| Compound | Space group | System | measured | Theory | Remark | Result |
|---|---|---|---|---|---|---|
| Zr₃SeTe₅ | P3m1, trigonal | +1.6% isotropic strain within the (0001) plane | - | LDA (VWN) | - | density of states within about 0.2 eV of the Fermi energy 0.286 states/eV per atom |
| Ta₄AlC₂As | P6̄m2, hexagonal | - | - | MACE-MPA-0 (machine-learned potential) | - | lowest q = 0 optical phonon frequency ν_opt (minus sign if imaginary) 56.96 cm^-1 |
| POF | Pna2₁, orthorhombic | - | - | HSE06+D3(BJ) | without LO-TO splitting | highest-frequency Γ mode without LO–TO splitting 969 cm^-1 |
| Hf₄RhAg | P4/mmm, tetragonal | - | - | PBEsol | - | room-temperature resistivity 23 μΩ-cm |
| Y4AsS3 | I4/mmm | - | - | r2SCAN+SOC | - | average volume per atom 22 Å³ per atom |
| trigonal silver fulminate (AgNCO) | R-3 | - | volume 16.27 Å³/atom (diffraction) | PBEsol | - | average volume per atom 17 Å³ per atom |
| RuPSe | P2₁/c, monoclinic | - | - | PET-OMAD-S (machine-learned potential) | - | bulk modulus B_0 158 GPa |
| BaAlGaSe4 | Ama2 | -3% uniaxial strain along [001] | - | r2SCAN | - | total (electronic + ionic) dielectric constant 9 |